CsIrS2 in R3m was studied in r2SCAN, where its formation energy equals -0.80 eV/atom.

Within r2SCAN, α-BaZn<sub>2</sub>P<sub>2</sub> is found to have a magnetic moment of 0.00 μB/atom.

KBePO<sub>4</sub> in Pna2<sub>1</sub>, orthorhombic was studied in r2SCAN0, where its calculated energy band gap equals 8.35 eV.

Within r2SCAN+rVV10, TlBiHg<sub>2</sub>S<sub>4</sub> in P2/c, monoclinic is found to have a density of 7.58 g/cc, an energy relative to competing phases of 50 meV/atom and a crystal binding energy relative to isolated atoms of 2.66 eV/atom.

CsTl4Sr2I9 in Cm was studied in r2SCAN+rVV10, where its calculated energy band gap equals 2.68 eV.

As measured, AgAlSe2 (I-42d) has a density of 5.07 g/cm³ (chalcopyrite, X-ray). chalcopyrite AgAlSe2 in I-42d was studied in r2SCAN+rVV10, where its density equals 5.01 g/cc, its energy relative to competing phases equals -40 meV/atom and its crystal binding energy relative to isolated atoms equals 3.79 eV/atom.

As measured, BaZrO3 (Pm-3m) has a volume of 14.73 Å³/atom (diffraction). Within PBE, cubic BaZrO3 in Pm-3m is found to have a volume of 15.1 Å3/atom.

As measured, ScAlO3 (Pnma) has a density of 4.28 g/cm³ (perovskite). Within r2SCAN, ScAlO<sub>3</sub> perovskite in Pnma, orthorhombic is found to have a density of 4.29 g/cc, an energy relative to competing phases of 14 meV/atom and a crystal binding energy relative to isolated atoms of 6.80 eV/atom.

Within r2SCAN+U+rVV10, VI2 in Fd-3m is found to have a magnetic moment of 0.00 μB/atom.

KMnCrF<sub>6</sub> in F-43m, cubic was studied in r2SCAN, where its max. atomic moment equals 4.18 Bohr magnetons, its net magnetization equals 0.73 T and its energy by which FM order is favored over the best competing order equals 11 meV per magnetic atom.

In the lab, K3AuO (Pm-3m) shows a volume of 28.78 Å³/atom (diffraction). Within rev-vdW-DF2, K3AuO in Pm-3m is found to have a volume of 28.5 Å3/atom.

Within r2SCAN+rVV10, GdTeCl in Pmmn is found to have a calculated direct gap E<sub>g</sub>^dir of 1.76 eV.

Within r2SCAN, MgMo6S8 in R-3 is found to have a magnetic moment of 0.00 μB/atom.

Within r2SCAN+rVV10, TlAgCd<sub>2</sub>Se<sub>4</sub> in I-42m, tetragonal is found to have a magnetic moment of 0.00 μB/atom.

As measured, BaMgF4 (Cmc21) has a volume of 14.47 Å³/atom (150 K, diffraction). BaMgF4 in Cmc21 was studied in PBE, where its volume equals 15.2 Å3/atom.

Within HSEsol, ScSeBr in Pmmn, orthorhombic is found to have a calculated direct gap E<sub>g</sub>^dir of 2.37 eV, a density of 4.07 g/cc and an energy relative to competing phases of 1 meV/atom.

Within PBEsol+DMFT at 600 K with a fixed double counting, paramagnetic, BaCoN in Pnma, orthorhombic (double counting: fixed, kelvin: 600) is found to have a paramagnetic DMFT band gap of 0.0 eV, a largest long-time local moment (z component, paramagnetic DMFT) of 1.4 Bohr magnetons and a largest DMFT instantaneous on-site magnetic moment (z component) of 1.76 Bohr magnetons.

BaBeGe<sub>2</sub>Te<sub>6</sub> in P1, triclinic was studied in HSEsol, where its volume equals 31.5 Å3/atom.

Within PBE, Ti<sub>2</sub>Ta<sub>7</sub>Ir<sub>11</sub> in P4/mmm, tetragonal is found to have a magnetic moment of 0.00 μB/atom.

MoTeS in F-43m, cubic was studied in r2SCAN+D4, where its volume equals 22.4 Å3/atom.

CuZn<sub>2</sub>InSe<sub>4</sub> in I-42m, tetragonal was studied in r2SCANh, where its formation energy equals -0.76 eV/atom.

Within PBE, La<sub>2</sub>IrSi<sub>2</sub> in Pbam, orthorhombic is found to have a density of 8.22 g/cc, an energy relative to competing phases of 95 meV/atom, a crystal binding energy relative to isolated atoms of 5.78 eV/atom and a density of states at the Fermi level of 0.52 per eV per atom.

Within r2SCAN, BaFeAsH in P4/nmm, tetragonal is found to have a density of 5.42 g/cc and a crystal binding energy relative to isolated atoms of 3.66 eV/atom.

Na2Co2O5 in Ccc2 was studied in r2SCAN+U, where its density equals 2.81 g/cc.